SrAuBi (P63mc): calculated and measured properties

### Lattice constant a
| source | value | notes |
|---|---|---|
| lab | 4.782 Å | single crystal, 110 K, synchrotron single-crystal X-ray diffraction |
| r2SCAN | 4.85 Å | calculated |
| PBEsol | 4.82 Å | calculated |

### Lattice constant c
| source | value | notes |
|---|---|---|
| lab | 8.64 Å | single crystal, 110 K, synchrotron single-crystal X-ray diffraction |
| r2SCAN | 8.825 Å | calculated |
| PBEsol | 8.481 Å | calculated |